As measured, unstrained ZnS (4H, P63mc) has a band gap of 3.85 eV. 4H-ZnS (+1.6% (10-10) biaxial strain) was studied in GW (G0W0 from PBE), where its calculated electronic band gap equals 3.18 eV.
rhombohedral ScAlO3 (space group R32) was studied in HSE, where its calculated electronic band gap equals 6.35 eV.
monoclinic Cu3In2AlO6 (space group C2/m) ((001)-plane biaxial strain: +3%, cell clamped out of plane) was studied in r²SCAN, where its calculated electronic band gap equals 0.67 eV.
In experiments on unstrained AlN (adamantine, P63mc), the band gap is 6.2 eV (300 K). wurtzite AlN (space group P63mc) (-1% biaxial strain in the (0001) plane) was studied in GGA-PBE, where its calculated electronic band gap equals 4.20 eV.
Within AM05, cubic Ca3In (space group Fm-3m) is found to have a calculated electronic band gap of 0.00 eV.
Within GW (G0W0 from PBEsol), rhombohedral GaAlAsSb (space group R3m) (uniaxially strained by +2% along [0001]) is found to have a calculated electronic band gap of 0.89 eV.
Experimentally, unstrained Cr3Si (A15, Pm-3n) has a band gap of 0 eV (metallic, no gap). cubic Cr3Si (space group Fm-3m) (+3% (110) biaxial strain) was studied in revPBE (remark: doubtful), where its calculated electronic band gap equals 0.00 eV.
Experimentally, Cs3Sb (DO3, Fm-3m) at ambient pressure has a band gap of 1.6 eV. cubic Cs3Sb (1 GPa) was studied in GGA-PBEsol, where its calculated electronic band gap equals 0.91 eV.
hexagonal Mo3TaS8 (space group P-6m2) was studied in PBE+D3(BJ), where its calculated electronic band gap equals 0.00 eV.
In experiments on SiC (P63mc), the band gap is 3.2 eV (2H). Within PBE+D3(BJ), 2H-SiC (space group P63mc) (started as wurtzite) is found to have a calculated electronic band gap of 2.34 eV.
orthorhombic KLaTi2O6 (space group Pmm2) (+5.4% shear deformation between [001] and [010]) was studied in GGA-PBEsol, where its calculated electronic band gap equals 1.79 eV.
Within GGA-PBE, tetragonal Tl2SiBrI5 (space group I4mm) is found to have a calculated electronic band gap of 0.00 eV.
orthorhombic Mg3NAs (space group Pnma) was studied in GGA-PBEsol, where its calculated electronic band gap equals 1.48 eV.
Measurements on GaAl3O6 (alloy, R-3c) find a band gap of 7.88 eV (film, XPS energy-loss onset). rhombohedral GaAl3O6 (space group R3) (-2.4% (0001) biaxial strain) was studied in HSE06@PBE, where its calculated electronic band gap equals 6.74 eV.
Within HSE06@PBE, orthorhombic AlGaPAs (space group Pmc2_1) (1.5 GPa) is found to have a calculated electronic band gap of 1.81 eV.
Within AM05+U, tetragonal Sr2NbTiO6 (space group P4/mmm) (-0.5% (001) biaxial strain) is found to have a calculated electronic band gap of 0.00 eV.
rhombohedral Na2Li2OTe (space group R3m) was studied in GGA-PBE, where its calculated electronic band gap equals 1.01 eV.
Experimentally, unstrained CoAl (Pm-3m) has a band gap of 0 eV (metallic, no gap). Within PW91, B2 CoAl (space group Pm-3m) (+0.75% uniaxial strain along [001]) is found to have a calculated electronic band gap of 0.00 eV.
orthorhombic Cd3F2Br2Cl2 (space group Fmmm) (+1% [001] uniaxial strain, lateral dimensions fixed) was studied in HSE06@PBE, where its calculated electronic band gap equals 3.26 eV.
Within r²SCAN, monoclinic B2NAs (space group C2/m) (-1% (001) biaxial strain) is found to have a calculated electronic band gap of 0.00 eV.
Na3WN3 (space group Cc) (+1.5% biaxial strain in the (010) plane) was studied in PBE0@PBE, where its calculated electronic band gap equals 3.47 eV.
tetragonal BaPbO2 (space group P4/mmm) was studied in GW (G0W0 from LDA), where its calculated electronic band gap equals 1.34 eV.
trigonal HfSiC2 (space group P3m1) (+3% (0001) biaxial strain) was studied in GGA-PBE, where its calculated electronic band gap equals 0.81 eV.
monoclinic CaLa2TiO6 (space group P2_1/c) was studied in PBE0, where its calculated electronic band gap equals 5.75 eV.
Experimentally, Ga0.5In0.5Sb (alloy, F-43m) has a band gap of 0.34 eV. monoclinic InGaSb2 (space group Cm) (atomic ordering with P1 symmetry) was studied in AM05, where its calculated electronic band gap equals 0.00 eV.
monoclinic Ga6P4SbAs (space group Pm) (-2.4% (001) biaxial strain) was studied in LDA, where its calculated electronic band gap equals 0.32 eV.
orthorhombic Li2HOI (space group Pnma) (+5.4% shear deformation between [100] and [010]) was studied in PBE0@PBE, where its calculated electronic band gap equals 6.05 eV.
monoclinic GeSi2O6 (space group C2) was studied in GLLB-SC, where its calculated electronic band gap equals 8.07 eV.
triclinic TiGeSi2N4O2 (space group P1) (+2% [010] uniaxial strain, lateral dimensions fixed) was studied in HSEsol, where its calculated electronic band gap equals 3.93 eV.
When Mo0.5W0.5Se2 (monolayer, P63/mmc) is measured, the optical gap is 1.65 eV (monolayer, 12 K, photoluminescence). hexagonal WMoSe4 (space group P-6m2) (+2% (0001) biaxial strain) was studied in GFN1-xTB (tight binding) (remark: doubtful: it relaxed to a cell whose proportions differ from the given one's by over 8%), where its calculated electronic band gap equals 0.77 eV.
monoclinic InGa2AlO6 (space group Cm) was studied in GGA-PBE, where its calculated electronic band gap equals 2.41 eV.
Ni4SiGe3 (space group Pm) (+1.2% shear strain between [001] and [010]) was studied in r²SCAN+rVV10, where its calculated electronic band gap equals 0.00 eV.